Crystal	Space group	Case	observed	Functional	Remark	Result
YScGaN3	Imm2	-	-	revPBE	-	harmonic mean of the directional hole effective masses 0.487 m_e
In3GaSe2S2	P3m1	-	-	PBE+D3(BJ)	-	harmonic mean of the directional hole effective masses 0.197 m_e; G_Hill 16.10 GPa; polycrystalline Young's modulus (Hill) 40.77 GPa; stiffness matrix element C11 74.27 GPa; stiffness matrix element C12 23.09 GPa
NbVO5	Cm	-3.6% biaxial strain in the (001) plane	-	GGA-PBEsol	doubtful	harmonic mean of the directional hole effective masses 1.855 m_e
W2Mo2S3Se5	P3m1	-0.75% biaxial strain in the (0001) plane	-	GFN1-xTB (tight binding)	doubtful	harmonic mean of the directional hole effective masses 0.872 m_e
InI	-	sheet, +0.5% uniaxial strain in its plane, at right angles to a shortest lattice vector	-	GGA-PBE	doubtful	harmonic mean of the directional hole effective masses 0.279 m_e
Cu2ScGaO4	P-3m1	-	-	GGA-PBE	doubtful	harmonic mean of the directional hole effective masses 1.240 m_e
RbPbI2Br	P4/mmm	-	-	SCAN	-	harmonic mean of the directional hole effective masses 0.145 m_e
SnCSi2O8	Imm2	-	-	mBJ	doubtful	harmonic mean of the directional hole effective masses 1.862 m_e
ordered CsSnCl1.5Br1.5	Pmm2	-	-	GGA-PBEsol	-	harmonic mean of the directional hole effective masses 0.045 m_e
ordered Na2S0.5Se0.5	P4/mmm	-	-	r²SCAN+D3(BJ)	doubtful	harmonic mean of the directional hole effective masses 0.967 m_e
ZnIn2SiO6	R-3	+3% biaxial strain in the (0001) plane	-	DFT-LDA	doubtful	harmonic mean of the directional hole effective masses 2.150 m_e
Ba3B2As4	P212121	-2% biaxial strain in the (010) plane	-	GGA-PBE	-	harmonic mean of the directional hole effective masses 0.874 m_e
hexagonal diamond Si	P63/mmc	+0.8% uniaxial strain along [0001]	unstrained Si (Fd-3m): hole mass 0.49 m_e (300 K)	rSCAN	-	harmonic mean of the directional hole effective masses 0.261 m_e; energy difference ΔE with respect to the unstrained lattice 0.854 meV/atom; σ (uniaxial, tension positive) 1.709 GPa
ScGa2AlO6	Cm	-	-	DFT-LDA	-	harmonic mean of the directional hole effective masses 2.448 m_e
GdGa3O6	Cm	on the lattice of InGa3O6	-	GGA-PBEsol	-	harmonic mean of the directional hole effective masses 1.294 m_e; highest spin magnetic moment among all atomic sites 6.765 μB
PbZnSSe	P3m1	at 2 GPa	-	WC	-	harmonic mean of the directional hole effective masses 0.652 m_e
WMo3S3Se5	P3m1	+1.5% biaxial strain in the (0001) plane	-	PBE+D3(BJ)	-	harmonic mean of the directional hole effective masses 0.916 m_e; energy difference ΔE with respect to the unstrained lattice 6.284 meV/atom; average in-plane stress (tensile positive) 3.563 GPa
cubic BaTiO3	Pm-3m	+1.2% biaxial strain in the (001) plane	-	GGA-PBE	doubtful	harmonic mean of the directional hole effective masses 1.190 m_e
Lu3C2I	P-3m1	-	-	GGA-PBE	doubtful	harmonic mean of the directional hole effective masses 0.275 m_e
ordered Cd0.5Zn0.5Ge2O5	Amm2	-0.8% biaxial strain in the (001) plane	-	r²SCAN	doubtful	harmonic mean of the directional hole effective masses 1.291 m_e
Se	P3121	-	hole mass 1.4 m_e (trigonal, density-of-states), shear modulus 6.46 GPa (gray), Young's modulus 23.4 GPa (trigonal, isotropic value calculated from elastic data), C11 18.6 GPa (trigonal, single crystal, 298 K), C12 6.6 GPa (at room temperature, on a single crystal)	GGA-PBEsol	-	harmonic mean of the directional hole effective masses 0.207 m_e; G_Hill 19.63 GPa; polycrystalline Young's modulus (Hill) 48.06 GPa; stiffness matrix element C11 36.97 GPa; stiffness matrix element C12 10.43 GPa
ZrGe3Si2N8	C2	+1.5% biaxial strain in the (001) plane	-	GGA-PBEsol	doubtful	harmonic mean of the directional hole effective masses 1.697 m_e
ordered Sn0.5Si0.5O2	Pc	-	-	GLLB-SC	doubtful	harmonic mean of the directional hole effective masses 5.917 m_e
zinc-blende AlP	F-43m	on the lattice of GaP	-	rSCAN	-	harmonic mean of the directional hole effective masses 0.361 m_e
ordered Mg0.125Zn0.875O	Pm	-0.5% uniaxial strain along [001]	-	WC	-	harmonic mean of the directional hole effective masses 0.561 m_e
NaAsF6	Fm-3m	-	-	GLLB-SC	doubtful	harmonic mean of the directional hole effective masses 7.645 m_e
YI3	-	2D sheet, on the lattice of SbI3	-	DFT-LDA	-	harmonic mean of the directional hole effective masses 0.424 m_e
ordered Sn0.25Ge0.75O	Pm	-	-	rev-vdW-DF2	-	harmonic mean of the directional hole effective masses 0.594 m_e
Ta2NbVO10	Pm	-	-	GGA-PBE	-	harmonic mean of the directional hole effective masses 1.921 m_e
Ge3SiO8	P2/m	+2% biaxial strain in the (100) plane, other dimensions held	-	revTPSS	-	harmonic mean of the directional hole effective masses 1.383 m_e; energy difference ΔE with respect to the unstrained lattice 13.20 meV/atom; average in-plane stress (tensile positive) 11.43 GPa
ordered Zr0.5Ti0.5O2	Cmmm	-	-	vdW-DF-C09	-	harmonic mean of the directional hole effective masses 1.849 m_e
CdBe3SSe3	R3m	-	-	GGA-PBEsol	-	harmonic mean of the directional hole effective masses 0.470 m_e